Q: What does LDA give for S4WZr in P-6m2?
A: The D(E) averaged from about 0.2 eV below to about 0.2 eV above EF is 0.308 states/eV per atom.

Q: What does PBEsol give for Ga2SeTe2 in Imm2 (+1% (001) biaxial strain)?
A: The calculated Eg is 0.94 eV.
In experiments on unstrained Ga2SeTe2 (defect zincblende with ordered vacancy planes, F-43m), the band gap is 1.22 eV (optical transmission and reflectance).